Task: estimate the r2SCAN result for Na₅Bi₂H [Amm2].
Answer: V/N 27.6 A^3/atom

Task: estimate the optB86b-vdW result for LaPd₂SiP [I4mm].
Answer: V/N 17.8 A^3/atom

Experiment gives NbON (P21/c) a volume of 10.65 Å³/atom (diffraction).
Q: What does optB86b-vdW give for baddeleyite-type NbON [P2₁/c]?
A: The V/N is 10.7 A^3/atom.

Q: What does r2SCAN+rVV10 give for NaGaGeSe4 [I-4]?
A: The V/N is 27.1 A^3/atom.

Q: What does r2SCAN give for Ba3AcGaSi7 [P-6m2]?
A: The V/N is 25.0 A^3/atom.

Q: What does r2SCAN+rVV10 give for NaIn₂Cl₃ [Cmmm]?
A: The V/N is 26.6 A^3/atom.

Q: What does HSE06+D3 give for NaSH [R3m]?
A: The V/N is 15.9 A^3/atom.

Q: What does r2SCAN give for LiPt₃Sn₂ [P3̄m1]?
A: The V/N is 16.9 A^3/atom.